Calculated properties

| Formula | Symmetry | Case | Method | Remark | Result | measured |
|---|---|---|---|---|---|---|
| TaMo2N | C2/m | - | rev-vdW-DF2 | - | E_f -0.48 eV atom⁻¹ | - |
| SnCaCl₄ | No. 12 | - | OFR2 | doubtful | harmonic mean of the directional hole effective masses 1.159 m0 | - |
| Cu₂BaBP | No. 107 | at the lattice parameters of BaIr₂BP | DFT (PBEsol) | - | ρph(300 K) in the ab plane 46.42 μΩ cm; c-axis resistivity due to electron-phonon scattering at 300 K 132.5 μΩ cm; λe-ph 0.776; mean free path of electrons at 300 K 2.972 nm | - |
| tetragonal CHN | - | at 4.5 gigapascals | rVV10 | without LO-TO splitting | highest Γ-point phonon frequency 3093 cm^-1 | - |
| SnRaNa₂Se₄ | No. 121 | - | DFT (r2SCAN) | - | me* 0.28 m0 | - |
| ordered Hg₀.₇₅Cd₀.₂₅Se₀.₂₅Te₀.₇₅ | No. 25 | at the lattice parameters of Hg₃ZnSeTe₃ | DFT (r2SCAN) | - | average nearest-neighbor distance ⟨dNN⟩ 2.716 angstrom; mean Cd-site bond distance (CN = 4) 2.778 angstrom | - |
| TlLaSe₂ | No. 194 | - | DFT (PBEsol) | without LO-TO splitting | highest Γ-point phonon frequency 185 cm^-1 | - |
| T′-La2CuO4 | I4/mmm | - | PET-OMAD-S (machine-learned potential) | - | mean atomic volume 14.2 A^3/atom | La2CuO4 (Cmce): volume = 13.58 Å³/atom (diffraction) |
| Zn₂V₃TaC₂ | No. 156 | - | DFT (PBEsol) | - | E_f -0.41 eV atom⁻¹ | - |
| ordered Nb₂W₀.₅Mo₀.₅ | No. 164 | - | DFT (r2SCAN) | - | mean atomic volume 17.1 A^3/atom | - |
| HfSr₂O₄ | No. 55 | (001)-plane biaxial strain: +1.5% | vdW-DF3-opt1 | - | mean atomic volume 15.0 A^3/atom | - |
| Mg4ZnSe5 | R3m | -1.5% uniaxial strain along [1-100] | DFT (r2SCAN) | - | calculated minimum direct band gap 2.511 eV | - |
| Co₃KCs₂Se₆ | No. 12 | (100)-plane biaxial strain: +1.2% | DFT (PBEsol) | - | lowest optical phonon frequency at Γ (imaginary shown as negative) 44.58 cm^-1 | - |
| As₅AlN₃P₃ | No. 156 | - | DFT (r2SCAN) | - | density ρ 3.623 g/cm³; average nearest-neighbor distance ⟨dNN⟩ 2.131 angstrom; a 3.627 angstrom; unit-cell edge length c 21.58 angstrom; average distance from the As site to its first coordination shell 2.279 angstrom | - |
| V₂Ta₂CN | No. 164 | - | PET-MAD-S 1.6 (machine-learned potential) | - | lowest optical phonon frequency at Γ (imaginary shown as negative) 37.23 cm^-1 | - |
| MoTiSi₄C₆ | No. 25 | - | r2SCAN-L | - | calculated energy band gap 0.00 eV | - |